DFT results

[DFT (LDA)] SnGe3 in P-3m1, -0.8% biaxial strain in the (0001) plane (remark: without LO-TO splitting): maximum zone-center phonon frequency (no LO-TO splitting) = 281 cm^-1
[PET-OMat-S (machine-learned potential)] Zr2MoRu3Si3 in Amm2, orthorhombic (remark: without LO-TO splitting): maximum zone-center phonon frequency (no LO-TO splitting) = 413 cm^-1
[GFN1-xTB (tight binding)] SnSi2Ge3 in Imm2, orthorhombic, uniaxially strained by -1% along [001] (remark: without LO-TO splitting): maximum zone-center phonon frequency (no LO-TO splitting) = 354 cm^-1
[DFT-PBEsol] Ge2N2O in Cmc21, orthorhombic (remark: without LO-TO splitting): maximum zone-center phonon frequency (no LO-TO splitting) = 881 cm^-1
[SevenNet-l3i5 (machine-learned potential)] Mn2Ni4MgSi in R-3m (remark: without LO-TO splitting): maximum zone-center phonon frequency (no LO-TO splitting) = 296 cm^-1
[DFT (LDA)] rock-salt NbC in Fm-3m (remark: without LO-TO splitting): maximum zone-center phonon frequency (no LO-TO splitting) = 552 cm^-1 [experiment: zone-centre TO phonon 17 THz (zone-centre optical mode, TO and LO not distinguished)]
[SevenNet-0 (machine-learned potential)] InLi3O2 in Cmce, orthorhombic (remark: doubtful: it relaxed to a cell whose proportions differ from the given one's by over 8%; without LO-TO splitting): maximum zone-center phonon frequency (no LO-TO splitting) = 677 cm^-1
[PET-OMat-S (machine-learned potential)] ordered InSb0.6As0.4 in I-4m2, tetragonal (remark: without LO-TO splitting): maximum zone-center phonon frequency (no LO-TO splitting) = 194 cm^-1
[DFT-r2SCAN] sinoite (Si2N2O), (001) biaxial strain, ε = +3% (remark: without LO-TO splitting): maximum zone-center phonon frequency (no LO-TO splitting) = 1014 cm^-1
[vdW-DF-C09] Pb2MgSe2Te in P-3m1 (remark: without LO-TO splitting): maximum zone-center phonon frequency (no LO-TO splitting) = 235 cm^-1
[PET-OMat-S (machine-learned potential)] TiPtNi2Si4 in Pm, monoclinic (remark: without LO-TO splitting): maximum zone-center phonon frequency (no LO-TO splitting) = 411 cm^-1
[MACE-MPA-0 (machine-learned potential)] Sr2HfRuO6 in I4/m, tetragonal (remark: without LO-TO splitting): maximum zone-center phonon frequency (no LO-TO splitting) = 730 cm^-1
[SevenNet-l3i5 (machine-learned potential)] Al3InSb2As2 in Pmm2, orthorhombic (remark: without LO-TO splitting): maximum zone-center phonon frequency (no LO-TO splitting) = 329 cm^-1
[PET-OMAD-S (machine-learned potential)] Hg3ZnTe4 in P-4m2, +2.4% biaxial strain in the (001) plane, other dimensions held (remark: without LO-TO splitting): maximum zone-center phonon frequency (no LO-TO splitting) = 161 cm^-1
[PET-MAD-S 1.6 (machine-learned potential)] ordered Hf0.5Zr0.5N in P4/mmm, tetragonal, (001) biaxial strain, ε = +1.6% (remark: without LO-TO splitting): maximum zone-center phonon frequency (no LO-TO splitting) = 500 cm^-1
[PET-OMAD-S+D3(BJ) (machine-learned potential)] BaSe2 in I4/mmm, tetragonal (remark: without LO-TO splitting): maximum zone-center phonon frequency (no LO-TO splitting) = 271 cm^-1
[r2SCAN+rVV10] Cd2Zn2S3Se in P3m1, trigonal (remark: without LO-TO splitting): maximum zone-center phonon frequency (no LO-TO splitting) = 342 cm^-1
[PET-OMat-S (machine-learned potential)] hcp Co in P63/mmc, hexagonal (remark: without LO-TO splitting): maximum zone-center phonon frequency (no LO-TO splitting) = 264 cm^-1
[vdW-DF-C09] FeOCl-type TiNBr, uniaxially strained by -1.5% along [001] (remark: without LO-TO splitting): maximum zone-center phonon frequency (no LO-TO splitting) = 654 cm^-1
[DFT-PBEsol] cubic perovskite BaMoO3 in Pm-3m, at 2 GPa (remark: without LO-TO splitting): maximum zone-center phonon frequency (no LO-TO splitting) = 577 cm^-1
[PET-OMAD-S (machine-learned potential)] NbAs in P63/mmc (remark: without LO-TO splitting): maximum zone-center phonon frequency (no LO-TO splitting) = 252 cm^-1 [experiment: NbAs (I41md): highest zone-centre phonon 268 cm⁻¹ (at room temperature, by Raman spectroscopy, on a single crystal)]
[MACE-MPA-0 (machine-learned potential)] NaInClBr in P4mm (remark: without LO-TO splitting): maximum zone-center phonon frequency (no LO-TO splitting) = 178 cm^-1
[SevenNet-l3i5 (machine-learned potential)] AgCuHgI4 in P222, orthorhombic (remark: without LO-TO splitting): maximum zone-center phonon frequency (no LO-TO splitting) = 134 cm^-1
[DFT-PBE] zinc-blende Si0.5Ge0.5 (remark: without LO-TO splitting): maximum zone-center phonon frequency (no LO-TO splitting) = 397 cm^-1 [experiment: Si0.5Ge0.5 (diamond-type random alloy, Fd-3m): highest zone-centre phonon 490 cm⁻¹ (film, 300 K, Raman scattering)]